Calculated properties

Formula	Symmetry	Case	Functional	Remark	Result	measured
WHfN2	P-6m2	on the lattice of WMoN2	DFT (r2SCAN)	doubtful	intraband plasma energy for polarisation parallel to the c axis 0.969 eV	-
NbWSi4	P4/mmm	-	DFT (r2SCAN)	doubtful	intraband plasma energy for polarisation parallel to the c axis 2.313 eV	-
AlB2-type ZrB2	-	at 10 GPa	RPBE	doubtful	intraband plasma energy for polarisation parallel to the c axis 4.388 eV	-
HfRhCoAl	P4mm	on the lattice of TiRhCoAl	DFT (PBEsol)	doubtful	intraband plasma energy for polarisation parallel to the c axis 3.390 eV	-
Hf	P6/mmm	-	DFT (PBEsol)	doubtful	intraband plasma energy for polarisation parallel to the c axis 3.791 eV; product of resistivity and electron mean free path along the c direction 15.91 10⁻¹⁶ Ω m²	-
PtCoO2	R-3m	-	DFT (PBEsol)	doubtful	intraband plasma energy for polarisation parallel to the c axis 0.131 eV; product of resistivity and electron mean free path along the c direction 21000 10⁻¹⁶ Ω m²	-
rhombohedral Sb	-	at 0.5 GPa	DFT (PBEsol)	-	intraband plasma energy for polarisation parallel to the c axis 1.919 eV	-
α-Ta2C	-	at 6 GPa	DFT (PBEsol)	doubtful	intraband plasma energy for polarisation parallel to the c axis 3.890 eV	-
RuMo	P-3m1	-	DFT (PBEsol)	doubtful	intraband plasma energy for polarisation parallel to the c axis 5.128 eV; product of resistivity and electron mean free path along the c direction 10.67 10⁻¹⁶ Ω m²	-
ZrC2	P6/mmm	-	DFT (PBEsol)	doubtful	intraband plasma energy for polarisation parallel to the c axis 7.397 eV	-
WC-type NbN	P-6m2	-	DFT-LDA	doubtful	intraband plasma energy for polarisation parallel to the c axis 1.597 eV	NbN (Fm-3m): plasma energy 8.89 eV (film, Drude-Lorentz fit to a published dielectric function)
Pt2Al3	P-3m1	+3% biaxial strain in the (0001) plane	DFT (PBEsol)	doubtful	intraband plasma energy for polarisation parallel to the c axis 4.428 eV	-
W	-	-3% biaxial strain in the (001) plane	DFT (PBE)	-	intraband plasma energy for polarisation parallel to the c axis 8.069 eV; (ρλ)_avg over directions 7.063 10⁻¹⁶ Ω m²; product of resistivity and electron mean free path in the ab plane 6.998 10⁻¹⁶ Ω m²; product of resistivity and electron mean free path along the c direction 7.197 10⁻¹⁶ Ω m²	W (Im-3m): product of resistivity and mean free path 10.1 10⁻¹⁶ Ω m² (film, by Fuchs' model, Fuchs-Sondheimer fit of resistivity against thickness); unstrained W (Im-3m): plasma energy 7 eV (infrared surface-wave interferometry)
Ti2NbCN2	I4/mmm	-	DFT (PBEsol)	doubtful	intraband plasma energy for polarisation parallel to the c axis 4.154 eV	-
VNbN2	P-6m2	-	DFT (PBEsol)	doubtful	intraband plasma energy for polarisation parallel to the c axis 1.294 eV	-
VSe	P63/mmc	-	DFT (PBEsol)	not the ground state	intraband plasma energy for polarisation parallel to the c axis 4.962 eV; (ρλ)_avg over directions 12.58 10⁻¹⁶ Ω m²; product of resistivity and electron mean free path in the ab plane 20.65 10⁻¹⁶ Ω m²; product of resistivity and electron mean free path along the c direction 7.060 10⁻¹⁶ Ω m²	-
CoAl	P4/mmm	on the lattice of TaAl	DFT (PBE)	-	intraband plasma energy for polarisation parallel to the c axis 5.678 eV; (ρλ)_avg over directions 7.453 10⁻¹⁶ Ω m²; product of resistivity and electron mean free path in the ab plane 7.530 10⁻¹⁶ Ω m²; product of resistivity and electron mean free path along the c direction 7.304 10⁻¹⁶ Ω m²	-
B32 LiGa	-	-1% biaxial strain in the (001) plane	DFT (PBEsol)	-	intraband plasma energy for polarisation parallel to the c axis 3.159 eV; (ρλ)_avg over directions 41.08 10⁻¹⁶ Ω m²; product of resistivity and electron mean free path in the ab plane 45.92 10⁻¹⁶ Ω m²; product of resistivity and electron mean free path along the c direction 33.93 10⁻¹⁶ Ω m²; strain energy per atom 0.529 meV per atom; average in-plane normal stress (+ tensile, − compressive) -0.691 GPa	-
TiAgNiAl	P4mm	-	DFT (PBEsol)	-	intraband plasma energy for polarisation parallel to the c axis 4.142 eV; (ρλ)_avg over directions 8.051 10⁻¹⁶ Ω m²; product of resistivity and electron mean free path in the ab plane 6.680 10⁻¹⁶ Ω m²; product of resistivity and electron mean free path along the c direction 13.65 10⁻¹⁶ Ω m²	-
SrAl4	I4/mmm	-	DFT (PBEsol)	doubtful	intraband plasma energy for polarisation parallel to the c axis 2.625 eV; product of resistivity and electron mean free path along the c direction 45.29 10⁻¹⁶ Ω m²	-
RhCoNiAl3	P4mm	-	DFT (PBEsol)	-	intraband plasma energy for polarisation parallel to the c axis 4.067 eV; (ρλ)_avg over directions 12.36 10⁻¹⁶ Ω m²; product of resistivity and electron mean free path in the ab plane 11.52 10⁻¹⁶ Ω m²; product of resistivity and electron mean free path along the c direction 14.47 10⁻¹⁶ Ω m²; Poisson's ratio (Voigt–Reuss–Hill average) 0.285; polycrystalline longitudinal sound velocity 6.772 km s⁻¹	-
TiTaCu2	P4/mmm	on the lattice of TiTaRu2	DFT (PBEsol)	-	intraband plasma energy for polarisation parallel to the c axis 3.445 eV; (ρλ)_avg over directions 11.10 10⁻¹⁶ Ω m²; product of resistivity and electron mean free path in the ab plane 10.12 10⁻¹⁶ Ω m²; product of resistivity and electron mean free path along the c direction 13.75 10⁻¹⁶ Ω m²	-
VNb2CN2	P-6m2	-	DFT (PBEsol)	doubtful	intraband plasma energy for polarisation parallel to the c axis 1.692 eV	-
NaTiSe2	R-3m	-	DFT (PBEsol)	-	intraband plasma energy for polarisation parallel to the c axis 0.948 eV; (ρλ)_avg over directions 21.80 10⁻¹⁶ Ω m²; product of resistivity and electron mean free path in the ab plane 15.20 10⁻¹⁶ Ω m²; product of resistivity and electron mean free path along the c direction 164.0 10⁻¹⁶ Ω m²	-